Calculations on 2H epsilon-gallium monoselenide (start: r²SCAN) with GW (G₀W₀@r2SCAN) yield a calculated band gap E_g of 2.18 eV. Measurements on GaSe (P-6m2) find a band gap of 2.0 eV (300 K).
Calculations on Sc4Te4Se (space group C2/m) with HSE06 hybrid DFT yield a calculated band gap E_g of 0.00 eV.
With an estimate of Ce³⁺'s light (r2SCAN+U ΔSCF and a learned potential's force constants, scaled to measurement), we obtain for Sr3Ga3Ge2TaO14 (space group P321) an estimated E_em (Ce³⁺, 5d→4f) of 3.32 eV.
Calculations on SrLaInSeS3 (space group Pmc21) with the study of doping limits (r2SCAN+rVV10, against HSE06's band edges) yield an n-type pinning energy below the CBM of 0.70 eV, a p-type doping limit relative to the valence band maximum of 1.12 eV and a lesser of the p-type doping limit above E_V and the n-type doping limit below E_C of 0.70 eV.
Calculations on Fe5(BO3)4 (space group P-1) with r2SCAN+U yield an E_f of -2.07 eV/atom.
With r2SCAN+rVV10, we obtain for CuTe (cupric telluride) (space group P63mc) a V/N of 24.4 Å3/atom. Measurements on CuTe (Pmmn) find a volume of 22.45 Å³/atom (diffraction).
Calculations on CsVO3 (cesium vanadium trioxide) (space group Pbcm) with r2SCAN+rVV10 yield a V/N of 18.6 Å3/atom. As measured, it has a volume of 19.11 Å³/atom (diffraction).
Calculations on CuMg13HfTaMo4N20 (space group P21) with r2SCAN meta-GGA yield an E_f of -1.01 eV/atom.
With r2SCAN meta-GGA, we obtain for intermetallic LiLaCuAl (space group F-43m) a bulk modulus of 63 GPa.
With r2SCAN meta-GGA, we obtain for Mn2AuTe6 (space group Pbca) a max. atomic moment of 4.30 Bohr magnetons, a magnetisation μ_0M of 0.00 T, an absolute value of the spin polarization at E_F of 0.00 % and an energy gain of the FM state over the most stable alternative spin configuration of -47 meV per magnetic atom.
With r2SCAN meta-GGA, we obtain for LaO(NO3) (lanthanum oxide nitrate) (space group P-62m) a net magnetization of 0.00 μB/atom.
With r2SCAN+rVV10, we obtain for KHf3N4 (space group R-3m) a bulk modulus of 169 GPa.
Calculations on Ga11ZrO18 (space group Cm) with r2SCAN meta-GGA yield a bulk modulus of 163 GPa.
Calculations on CaMg7Si8As16 (space group P1) with derived from HSE06, and from the study of doping limits (r2SCAN, against HSE06's band edges) yield an energy difference between the n-type and p-type doping limits of 0.96 eV.
Calculations on indium gallium oxide (In4Ga2O9) (space group C2/c) with HSE06 hybrid DFT yield a calculated band gap E_g of 2.99 eV.
With r2SCAN meta-GGA, we obtain for Li2Ba3H4OCl2 (space group I4/mmm) an E_f of -1.53 eV/atom.